r2SCAN+U run on monoclinic CoCsO2 (P2_1) finished: mean atomic volume = 18.2 Å³/atom
r²SCAN run on tetragonal Ru2LaSrO6 (I4/mmm) finished: mean atomic volume = 12.4 Å³/atom
r2SCAN+rVV10 run on vacancy-ordered double perovskite Rb2HfBr6 (Fm-3m) finished: mean atomic volume = 32.8 Å³/atom
GGA-PBE run on CsAgCl4 (C2/c) finished: mean atomic volume = 35.5 Å³/atom
GGA-PBE run on orthorhombic WVB (Cmcm) finished: mean atomic volume = 11.5 Å³/atom
r²SCAN run on orthorhombic TaZrN2 (Pnma) finished: mean atomic volume = 11.4 Å³/atom
r²SCAN run on PbTa2O6 (R-3m) finished: mean atomic volume = 13.6 Å³/atom
r²SCAN run on monoclinic Sr2LiIO6 (C2/m) finished: mean atomic volume = 12.4 Å³/atom
r2SCAN+U run on trigonal Co2Cs2O5 (P321) finished: mean atomic volume = 23.9 Å³/atom
r²SCAN run on monoclinic Fe2CuKS4 (P2) finished: mean atomic volume = 23.8 Å³/atom
r2SCAN+U run on tetragonal MnKOCl2 (I4/mcm) finished: mean atomic volume = 19.5 Å³/atom
r2SCAN+rVV10 run on LiOsO4 (P2/c) finished: mean atomic volume = 10.6 Å³/atom
GGA-PBE run on tetragonal potassium hydroxide (KOH) (I4/m) finished: mean atomic volume = 13.7 Å³/atom; vs measured: KOH (P21/c): volume = 14.04 Å³/atom (diffraction)
r2SCAN+rVV10 run on monoclinic WCsCl5 (C2/m) finished: mean atomic volume = 27.3 Å³/atom
r²SCAN run on triclinic NaV3B2O12C2 (P-1) finished: mean atomic volume = 9.4 Å³/atom
r2SCANh run on Ba3Fe2RhO9 (R-3m) finished: mean atomic volume = 13.3 Å³/atom
r2SCAN+rVV10 run on cubic PaTlS3 (Fd-3m) finished: mean atomic volume = 30.9 Å³/atom
r²SCAN run on Eu2NBr (P63/mmc) finished: mean atomic volume = 22.3 Å³/atom
r²SCAN run on tetragonal Os2ZrSi2 (I4/mmm) finished: mean atomic volume = 15.8 Å³/atom
r2SCAN+rVV10 run on rhombohedral EuCaN (R3m) finished: mean atomic volume = 24.0 Å³/atom
r²SCAN run on hexagonal Al3IrNi2Hf3 (P-62m) finished: mean atomic volume = 16.1 Å³/atom
r2SCAN+D4 run on triclinic arsenic triiodide (AsI3) (P-1) finished: mean atomic volume = 39.2 Å³/atom; vs measured: AsI3 (R-3): volume = 40.19 Å³/atom (diffraction)
GGA-PBE run on orthorhombic Co2FeB (Cmcm) finished: mean atomic volume = 9.5 Å³/atom
r2SCAN+U run on tetragonal CrLi2F6 (P4_2/mnm) finished: mean atomic volume = 10.2 Å³/atom; vs measured: CrLi2F6 (P21/c): volume = 10.38 Å³/atom (diffraction)
r2SCAN+D4 run on monoclinic SiC3H9Cl (P2_1/m) finished: mean atomic volume = 11.0 Å³/atom; vs measured: volume = 11.72 Å³/atom (157 K, diffraction)
r²SCAN run on A-type cerium(III) oxide finished: mean atomic volume = 15.8 Å³/atom; vs measured: Ce2O3 (P321): volume = 15.80 Å³/atom (diffraction)
r2SCAN+rVV10 run on orthorhombic Ca2SrF6 (Immm) finished: mean atomic volume = 14.1 Å³/atom
r2SCAN+rVV10 run on rhombohedral Cu4KGe2 (R-3m) finished: mean atomic volume = 17.7 Å³/atom
r2SCANh run on triclinic Al3AgS5 (P1) finished: mean atomic volume = 21.3 Å³/atom
GGA-PBE run on NaCoS2 (I-42d) finished: mean atomic volume = 19.8 Å³/atom
r²SCAN run on hexagonal Pt2YNaAs2 (P6_3/mmc), no spin finished: mean atomic volume = 21.0 Å³/atom
r2SCAN+U run on tetragonal ReCr2O6 (P4_2/mnm) finished: mean atomic volume = 10.3 Å³/atom; vs measured: volume = 10.22 Å³/atom (diffraction)